Simulation summary

Within r²SCAN, Ag$_{4}$HgGe$_{2}$S$_{7}$ (space group Cc, monoclinic) is found to have an isochoric specific heat at 298 K of 0.321 J/(g K).
Within r2SCAN+rVV10, Pb$_{2}$PdCl$_{6}$ (space group P2$_{1}$/c, monoclinic) is found to have a volume of 25 Å³ per atom.
P-type carriers in NbSbO$_{4}$ (space group Pnna, orthorhombic) was studied in HSE06 + SOC, where its Seebeck coefficient at 300 K (doping 1e+18 per cm³) equals 666 μV/K, its Seebeck coefficient at 300 K (doping 1e+19 per cm³) equals 467 μV/K, its Seebeck coefficient at 300 K (doping 1e+20 per cm³) equals 269 μV/K and its Seebeck coefficient at 300 K (doping 1e+21 per cm³) equals 86 μV/K.
Within HSE06 + SOC, holes in Zr3WN6 (space group Cmc21) is found to have a Seebeck coefficient at 900 K (doping 1e+18 per cm³) of 772 μV/K, a Seebeck coefficient at 900 K (doping 1e+19 per cm³) of 574 μV/K, a Seebeck coefficient at 900 K (doping 1e+20 per cm³) of 376 μV/K and a Seebeck coefficient at 900 K (doping 1e+21 per cm³) of 184 μV/K.
Within r²SCAN, FeAl$_{2}$ (space group Fddd, orthorhombic) (at 600 K) is found to have a cubic forces at classical thermal displacements percent of harmonic of 18, a four phonon percent of heat carrying phonons scattering of 10 and a tunnelling percent of conductivity of 6.
N-type carriers in SrSiTeO$_{6}$ (space group P312, trigonal) was studied in r2SCAN + SOC, where its highest power factor over relaxation time (300 K) equals 3.1 ×10¹⁰ W/(m K² s), its highest power factor over relaxation time (600 K) equals 8.5 ×10¹⁰ W/(m K² s) and its highest power factor over relaxation time (900 K) equals 15 ×10¹⁰ W/(m K² s).
Within r2SCAN+U, CaMnO3 (space group R-3) (at 300 K) is found to have a frequency below which heat is carried in 100 nm grains (50%) of 103 cm-1 and a frequency below which heat is carried in 100 nm grains (90%) of 272 cm-1.
Ba$_{2}$MgGe$_{2}$O$_{7}$ (space group P$\bar{4}$2$_{1}$m, tetragonal) (at 300 K) was studied in r²SCAN, where its lattice thermal conductivity equals 2.6 W/(m K), its isotopically pure lattice thermal conductivity equals 2.7 W/(m K), its lattice thermal conductivity in 100 nm grains equals 1.8 W/(m K), its lattice thermal diffusivity equals 1.3 mm²/s, its isochoric heat capacity equals 1.96 MJ/(m³ K) and its heat capacity weighted anharmonic linewidth percent of frequency equals 2.7.
Within r²SCAN, SrSnP (space group P4/nmm, tetragonal) is found to have a resistivity at 300 K (a) of 34 μΩ cm and a resistivity at 300 K (c) of 190 μΩ cm.
Within r²SCAN, MgH$_{4}$C$_{4}$O$_{6}$ (space group I222, orthorhombic) is found to have an elastic constant (C11) of 56.7 GPa, an elastic constant (C12) of 33.0 GPa, an elastic constant (C13) of 28.7 GPa, an elastic constant (C22) of 115 GPa, an elastic constant (C23) of 34.3 GPa and an elastic constant (C33) of 103 GPa.
Gd$_{5}$Ru$_{2}$O$_{12}$ (space group C2/m, monoclinic) was studied in r²SCAN, where its mean linear thermal expansion (100 K) equals 2.6 ppm/K, its mean linear thermal expansion (200 K) equals 5.2 ppm/K, its mean linear thermal expansion (300 K) equals 6.5 ppm/K, its mean linear thermal expansion (400 K) equals 7.1 ppm/K, its mean linear thermal expansion (500 K) equals 7.5 ppm/K and its mean linear thermal expansion (700 K) equals 7.8 ppm/K.
P-type carriers in BiNb$_{3}$O$_{9}$ (space group P2$_{1}$/m, monoclinic) was studied in r2SCAN + SOC, where its Seebeck coefficient at 600 K (doping 1e+18 per cm³) equals 729 μV/K, its Seebeck coefficient at 600 K (doping 1e+19 per cm³) equals 531 μV/K, its Seebeck coefficient at 600 K (doping 1e+20 per cm³) equals 333 μV/K and its Seebeck coefficient at 600 K (doping 1e+21 per cm³) equals 140 μV/K.
Within r²SCAN, CuCoAlSe$_{4}$ (space group P4$_{1}$22, tetragonal) (at 600 K) is found to have a frequency below which heat is carried in 100 nm grains (50%) of 52 cm-1 and a frequency below which heat is carried in 100 nm grains (90%) of 112 cm-1.
YScIrO$_{6}$ (space group P$\bar{3}$1c, trigonal) (at 600 K) was studied in r²SCAN, where its cubic forces at classical thermal displacements percent of harmonic equals 22, its four phonon percent of heat carrying phonons scattering equals 8 and its tunnelling percent of conductivity equals 12.
Sr$_{2}$CaO$_{3}$ (space group P$\bar{3}$m1, trigonal) (at 600 K) was studied in r²SCAN, where its lattice thermal conductivity (a) equals 3.6 W/(m K), its lattice thermal conductivity (b) equals 3.6 W/(m K) and its lattice thermal conductivity (c) equals 3.6 W/(m K).
Within r²SCAN, Ba$_{2}$CaWO$_{6}$ (space group Fm$\bar{3}$m, cubic) is found to have a calculated least direct gap with spin-orbit coupling of 3.30 eV. In experiments on Ba2CaWO6 (I4/m), the band gap is 3.6 eV (powder, diffuse reflectance).
CaHPO$_{4}$·2H$_{2}$O (space group Cc, monoclinic) was studied in r2SCAN+rVV10 and r2SCAN (remark: signs depend on the cell's orientation), where its piezoelectric strain coefficient (d11) equals 2.1 pC/N, its piezoelectric strain coefficient (d12) equals -0.4 pC/N, its piezoelectric strain coefficient (d13) equals 0.6 pC/N, its piezoelectric strain coefficient (d15) equals 1.8 pC/N, its piezoelectric strain coefficient (d24) equals -1.4 pC/N and its piezoelectric strain coefficient (d26) equals 2.0 pC/N.
CaRh$_{3}$B$_{2}$ (space group P6/mmm, hexagonal) (at 300 K) was studied in r²SCAN (remark: metallic, and in good metals electrons carry most of the heat; the lattice part leaves out scattering by electrons, so may be too high), where its electronic thermal conductivity by Wiedemann Franz at 300 K equals 78 W/(m K), its lattice thermal conductivity (a) equals 11 W/(m K), its lattice thermal conductivity (b) equals 11 W/(m K) and its lattice thermal conductivity (c) equals 30 W/(m K).
Within r2SCAN + SOC, zinc-blende GeSi (space group F-43m) (remark: The undoped crystal's own electrons and holes change the coefficient by 10 μV/K or more up to 10¹⁹ per cm³ at 900 K, and the second set's often at heavier doping and lower temperature too. Those values hang on the gap, and on giving electrons and holes the same relaxation time. r2SCAN usually makes a gap too narrow. HSE06 gives these bands a gap of 1.04 eV) is found to have a undoped carriers of each sign (600 K) of 5.6e+16 per cm³ and a undoped carriers of each sign (900 K) of 1.1e+18 per cm³.
Within r²SCAN, MgZn3S4 (space group Pm) (remark: signs depend on the cell's orientation) is found to have a piezoelectric stress coefficient (e31) of 0.00 C/m², a piezoelectric stress coefficient (e32) of 0.07 C/m², a piezoelectric stress coefficient (e33) of -0.08 C/m² and a piezoelectric stress coefficient (e35) of 0.15 C/m².
TbAgSe$_{2}$ (space group I4$_{1}$md, tetragonal) was studied in HSE06, where its undoped carriers of each sign (900 K) equals 6.9e+15 per cm³.
Within HSE06 + SOC, p-type carriers in HgCdTeSe (space group R3m, rhombohedral) is found to have a Seebeck coefficient at 600 K (doping 1e+18 per cm³) of 4 μV/K, a Seebeck coefficient at 600 K (doping 1e+19 per cm³) of 229 μV/K and a Seebeck coefficient at 600 K (doping 1e+20 per cm³) of 120 μV/K.
Within r²SCAN, danburite (CaSi$_{2}$B$_{2}$O$_{8}$) is found to have a static permittivity of 7. In the lab, it shows a static permittivity of 6.74 (by parallel-plate capacitance, on a single crystal).
Within HSE06 + SOC, p-type transport in BaCaGeS4 (space group P2_1/m, #11) is found to have a Seebeck coefficient at 600 K (doping 1e+18 per cm³) of 650 μV/K, a Seebeck coefficient at 600 K (doping 1e+19 per cm³) of 452 μV/K, a Seebeck coefficient at 600 K (doping 1e+20 per cm³) of 258 μV/K and a Seebeck coefficient at 600 K (doping 1e+21 per cm³) of 79 μV/K.